crystal; space group; case; theory; remark; calculated band gap [eV]; measured
arsenopyrite AsFeS; -; -0.75% biaxial strain in the (001) plane; HSE06; doubtful: differences from other cells or methods may come from unequal k-meshes, smearings or other settings; 1.46; unstrained AsFeS (P21/c): band gap 0.78 eV
SeTeW; -; atomically thin sheet; HSE06; -; 1.82; -
HfN₆TiZr₄; Pm, monoclinic; -; HSE06; -; 0.00; -
As₂HgO₆; P3̄1m, trigonal; +0.75% biaxial strain in the (0001) plane; PBE; -; 0.42; -
Ba2BiTaO6; I4/m; -; LDA; -; 2.52; Ba2BiTaO6 (R-3): band gap 3.2 eV (film, 40 nm, optical absorption)
KLaO₆Zr₂; I4̄2m, tetragonal; at 1.5 GPa; HSE06; -; 5.48; -
ordered Mg₀.₅Zn₀.₅O; R3̄m, rhombohedral; -; PBEsol; -; 2.34; Mg0.5Zn0.5O (alloy, P63mc): band gap 4.5 eV (film)
GaK₃S₃; P2₁/c, monoclinic; on the lattice of K3GaSe3; HSE06; -; 3.40; -
berlinite (AlPO4); P3121; -; r2SCAN; -; 6.34; AlPO4 (phase not stated): optical gap 8.1 eV
ZrSi2C2Sn; P3m1; -; rev-vdW-DF2; -; 0.00; -
AsInPSb; Pmm2, orthorhombic; -; r2SCAN+D3(BJ); -; 0.00; -
BiSbS3; C2; +3.6% biaxial strain in the (100) plane, other dimensions held; r2SCAN; -; 1.47; -
O₂SSr₃; P3̄m1, trigonal; -; PBEsol; -; 2.11; -
W3MoS7Se; P3m1; -1.5% uniaxial strain along [1-100]; PBE+D3(BJ); -; 0.71; -
ordered Hf₀.₅Zr₀.₅O₂; Cmmm, orthorhombic; -; PBEsol; -; 3.61; -
Co3O4; Fd-3m; -; TPSS; doubtful; 0.00; -
CdHgS₄Zn₂; P3m1, trigonal; -; GLLB-SC; -; 1.59; -
ordered PbS₀.₅Se₀.₅; P2/m, monoclinic; -; HSE06; -; 0.71; PbS0.5Se0.5 (alloy, Fm-3m): band gap 0.33 eV (300 K)
B6P; R-3m; -; HSE06@PBE; -; 3.21; band gap 3.3 eV (boron carbide type, 300 K, indirect, E perpendicular to c, optical absorption)
A15-type GeV₃; -; +1% uniaxial strain along [111]; PBEsol; -; 0.00; unstrained GeV3 (Pm-3n): band gap 0 eV (a metal, no gap)
InAlAsSb; Pmm2; +1.2% uniaxial strain along [001]; HSE06; -; 0.70; -
CaPbSn2O6; I-42m; -; PBE; -; 1.43; -
V2Se3Te; P3m1; on the lattice of Ta2Se3Te; PBE; -; 0.00; -
CdSc₂Te₄; I4̄, tetragonal; -; AM05; -; 1.40; -